{"compound": "Ca₂GeS₄", "space_group": "P2₁/m, No. 11", "system": "uniaxial [001] strain of +2.4%, laterally clamped", "method": "revPBE0", "theoretical band gap [eV]": 4.08}
{"compound": "PuS", "space_group": "Pm-3m", "method": "DFT (PBEsol)", "volume [Å³/atom]": 19.0, "experiment": "PuS (Fm-3m): volume 21.27 Å³/atom (diffraction)"}
{"compound": "WFe₂AuN", "space_group": "P4/mmm, No. 123", "method": "DFT (PBEsol)", "remark": "not the ground state", "density [g/cm³]": 13.76, "mean distance to the nearest neighbour [Å]": 2.123, "lattice constant a [Å]": 3.900, "lattice constant c [Å]": 4.017, "mean distance from the W site to its 2 nearest neighbours [Å]": 2.009}
{"compound": "wurtzite mercuric telluride", "method": "PET-MAD-S 1.6+D3(BJ) (machine-learned potential)", "volume [Å³/atom]": 34.9, "experiment": "HgTe (F-43m): volume 33.85 Å³/atom (diffraction)"}
{"compound": "hcp lutetium", "method": "HSE06 hybrid DFT", "theoretical band gap [eV]": 0.00, "experiment": "band gap 0 eV (a metal, no gap)"}
{"compound": "CdNiC₂O₆", "space_group": "R3̄, No. 148", "method": "DFT (PBEsol)", "theoretical band gap [eV]": 1.60}
{"compound": "Hf₄TlGaN₂", "space_group": "P6̄m2, No. 187", "method": "SCAN", "density of states within about 0.2 eV of the Fermi level [states/eV per atom]": 0.299}
{"compound": "Mo₄CrMn₃", "space_group": "P4/mmm, No. 123", "system": "ε_biax = +3% in the (001) plane, all other strains zero", "method": "mBEEF", "remark": "doubtful", "theoretical band gap [eV]": 0.00}
{"compound": "PdF3", "space_group": "R-3c", "system": "+3.6% biaxial strain in the (10-10) plane, other dimensions held", "method": "r2SCAN meta-GGA", "mean distance to the nearest neighbour [Å]": 2.018, "shortest distance from Pd to its first shell of neighbours [Å]": 2.013, "longest distance from Pd to its first shell of neighbours [Å]": 2.026}
{"compound": "δ′-NbN", "space_group": "P63/mmc", "method": "DFT (PBEsol)", "density of states within about 0.2 eV of the Fermi level [states/eV per atom]": 0.206, "mean Fermi velocity [10⁵ m/s]": 4.704}
{"compound": "NpPt₂", "space_group": "Fd3̄m, No. 227", "method": "PET-OMat-S (machine-learned potential)", "bulk modulus [GPa]": 153}
{"compound": "HgInTeI", "space_group": "P3m1, No. 156", "system": "(0001) biaxial strain, ε = +0.8%", "method": "HSE06+D3", "theoretical band gap [eV]": 1.26}
{"compound": "Cs₂Sn₂O₅", "space_group": "C2/m, No. 12", "method": "r2SCAN meta-GGA", "volume [Å³/atom]": 20.1}
{"compound": "ZnScBi", "space_group": "P4/nmm, No. 129", "method": "DFT-LDA", "density of states within about 0.2 eV of the Fermi level [states/eV per atom]": 0.549}
{"compound": "Pd₃Tl₂SeS", "space_group": "R3m, No. 160", "method": "r2SCAN meta-GGA", "formation energy [eV/atom]": -0.42}
{"compound": "thallium hexafluoroantimonate", "space_group": "R3̄, No. 148", "method": "DFT (PBEsol)", "transverse speed of sound in a polycrystal [km/s]": 1.124, "elastic Debye temperature [K]": 147.8}
{"compound": "LaAlWO₆", "space_group": "P312, No. 149", "method": "GW (G0W0 from r2SCAN)", "theoretical smallest direct gap [eV]": 4.943}
{"compound": "Mg₃HfAu₄", "space_group": "P4/mmm, No. 123", "method": "BLYP", "formation energy [eV/atom]": -0.65}
{"compound": "Zr₄Si₂CN", "space_group": "P3̄m1, No. 164", "method": "HSE06 hybrid DFT", "lowest optical phonon at the zone centre (negative if imaginary) [cm⁻¹]": 88.03}
{"compound": "NiPd₃InSb", "space_group": "P3m1, No. 156", "method": "OFR2", "formation energy [eV/atom]": -0.30}
{"compound": "CaAg₂S₂", "space_group": "I4₁/amd, No. 141", "method": "SevenNet-0 (machine-learned potential)", "volume [Å³/atom]": 22.2}
{"compound": "tristrontium tungstate", "space_group": "C2/m, No. 12", "system": "(010) biaxial strain, ε = +1%", "method": "MS2", "theoretical band gap [eV]": 3.17}
{"compound": "CsRb₂CdF₅", "space_group": "Immm, No. 71", "system": "(100) biaxial strain, ε = -0.75%", "method": "HSE06 hybrid DFT", "theoretical smallest direct gap [eV]": 6.443, "energy relative to the unstrained cell [meV/atom]": 0.735, "mean in-plane stress, positive in tension [GPa]": -0.538}
{"compound": "Re₂GaC", "space_group": "P6₃/mmc, No. 194", "method": "DFT-LDA", "density of states within about 0.2 eV of the Fermi level [states/eV per atom]": 0.818}
{"compound": "In₂Ni₃As", "space_group": "R3̄m, No. 166", "system": "fixed Mg₂Ni₃As cell", "method": "HSE06 hybrid DFT", "density of states within about 0.2 eV of the Fermi level [states/eV per atom]": 0.252}
{"compound": "CdZn₃SnO₆", "space_group": "R3m, No. 160", "system": "applied [11̄00]–[0001] shear of +4.5%", "method": "r2SCAN meta-GGA", "energy relative to the unstrained cell [meV/atom]": 2.578, "shear stress [GPa]": 1.461}
{"compound": "In₄P₂AsSb", "space_group": "P3m1, No. 156", "method": "DFT (PBEsol)", "bulk modulus [GPa]": 55}
{"compound": "Hg₃Cu₇", "space_group": "C2/m, No. 12", "system": "uniaxial strain ∥ [001]: +3%", "method": "vdW-DF", "theoretical band gap [eV]": 0.00}
{"compound": "trirutile lithium hexafluorotitanate", "system": "pressure: 9 GPa", "method": "G0W0+BSE", "binding energy of the lowest direct exciton [eV]": 2.918, "energy of the lowest bright exciton [eV]": 7.332, "refractive index at 589 nm with excitons": 1.551}
{"compound": "Ti₄NbMoNi₂", "space_group": "P4/mmm, No. 123", "method": "PBEsol+DMFT", "theoretical band gap [eV]": 0.00}
{"compound": "Ge₅SiC₄", "space_group": "R3m, No. 160", "method": "MS-PBEl", "density of states within about 0.2 eV of the Fermi level [states/eV per atom]": 0.276}
{"compound": "BaAu₂HfTe₄", "space_group": "I222, No. 23", "method": "DFT (PBEsol)", "volume [Å³/atom]": 32.6}